DFT results

hybrid DFT (HSE06) run on ordered Hg0.25Cd0.75S0.75Te0.25 (R3m), keeping the HgZn3S3Te lattice finished: calculated smallest direct gap = 0.300 eV
WC run on Tl3SeO4F (I4/mcm) (remark: doubtful: it includes the strain energy of another functional's geometry) finished: energy of formation = -0.98 eV per atom
DFT (r2SCAN) run on CuFeS2 (P-4m2), keeping the CuAlS2 lattice finished: density of states within about 0.2 eV of the Fermi level = 0.703 states/eV per atom, mean Fermi velocity = 2.130 10⁵ m/s, spin polarisation near the Fermi level = -41.00 %, largest spin moment on one atom = 3.612 μB [experiment: unstrained CuFeS2 (chalcopyrite, tetragonal, I-42d): ordered moment = 3.23 μB (for Fe, 300 K, powder neutron diffraction)]
DFT (r2SCAN) run on KNbS3 (Amm2) (remark: doubtful: it relaxed to a cell whose proportions differ from the given one's by over 8%) finished: volume = 25.0 Å³ per atom
Stillinger-Weber (force field) run on ordered Cd0.25Hg0.75S0.25Te0.75 (Amm2) finished: bulk modulus = 47 GPa
AM05 run on Ni2Cu4Al7Sn (Pm) (remark: doubtful: it includes the strain energy of another functional's geometry) finished: energy of formation = -0.20 eV per atom
DFT (r2SCAN) run on Cd2PCl (R3m) finished: volume = 28.0 Å³ per atom
HSE12s run on Hf4Si2CN (P-3m1) finished: elastic constant C33 = 340.3 GPa, elastic constant C44 = 151.8 GPa, Poisson's ratio (Hill average) = 0.240, longitudinal speed of sound in a polycrystal = 5.566 km/s, transverse speed of sound in a polycrystal = 3.256 km/s, elastic Debye temperature = 435.0 K
DFT-PBEsol run on Si5Ge6C (Pm), at 1.5 GPa finished: calculated band gap = 0.00 eV
hybrid DFT (HSE06) run on YLuK2F8 (P4/mmm) finished: calculated band gap = 8.60 eV
DFT (r2SCAN) run on Ca2Ru2O7 (Fd-3m) finished: lattice constant a = 10.18 Å, density = 4.965 g/cm³, mean distance to the nearest neighbour = 2.002 Å [experiment: a = 10.197 Å (cubic pyrochlore, single crystal, 300 K, single-crystal X-ray diffraction)]
SG4 run on LaGa2 (P6/mmm), uniaxial [1-100] strain of -1% finished: volume = 22.9 Å³ per atom [experiment: unstrained LaGa2 (P6/mmm): volume = 23.79 Å³/atom (diffraction)]
HSE06+D3 run on Ca2SOCl2 (C2) finished: calculated band gap = 3.49 eV
DFT (r2SCAN) run on ZrGe3 (Cmcm) finished: density = 6.992 g/cm³, mean distance to the nearest neighbour = 2.584 Å, lattice constant a = 3.864 Å, lattice constant b = 19.78 Å, lattice constant c = 3.842 Å, mean distance from the Zr site to its 10 nearest neighbours = 2.898 Å
PET-OMat-S (machine-learned potential) run on Ag2Cu4Pd3Sn3 (P3m1) (remark: without LO-TO splitting) finished: top optical phonon = 175 cm⁻¹
MS-B86bl run on Sr2Pd3AuBi4 (P-4m2) finished: density of states within about 0.2 eV of the Fermi level = 0.424 states/eV per atom
DFT-PBEsol run on HgCoC4N4Se4 (I-4) finished: largest spin moment on one atom = 2.250 μB
DFT-PBEsol run on KSrP (P4/nmm) (remark: doubtful) finished: mean electronic relative permittivity = 5.798, long-wavelength refractive index (mean over directions) = 2.408
DFT (r2SCAN) run on α-Ti (P63/mmc), +6.75% shear strain between [0001] and [11-20] (remark: doubtful: the average over energy may be far from the value at the Fermi level itself, and can even change the other way) finished: density of states within about 0.2 eV of the Fermi level = 1.002 states/eV per atom
DFT-PBEsol run on ordered Cu2Zn0.5Cd0.5SiS2Se2 (P1), uniaxial [010] strain of +0.5% finished: hole mass (harmonic mean over directions) = 0.348 m_e, energy relative to the unstrained cell = 0.114 meV/atom, uniaxial stress, positive in tension = 0.419 GPa
hybrid DFT (HSE06) run on Cd2Ti2SnO8 (C2/m) finished: mean distance from the Cd site to its 6 nearest neighbours = 2.343 Å
PET-OMat-S (machine-learned potential) run on Nb5Cd2 (I4/mmm) finished: volume = 19.4 Å³ per atom
rVV10 run on C10HgMn2O10 (P-1), pressure: 4.5 GPa finished: volume = 12.8 Å³ per atom [experiment: C10HgMn2O10 (P-1) at ambient pressure: volume = 16.19 Å³/atom (diffraction)]
HISS run on TiAu4 (I4/m), uniaxial [100] strain of +1.5% finished: density of states within about 0.2 eV of the Fermi level = 0.275 states/eV per atom, energy relative to the unstrained cell = 0.823 meV/atom, uniaxial stress, positive in tension = 1.090 GPa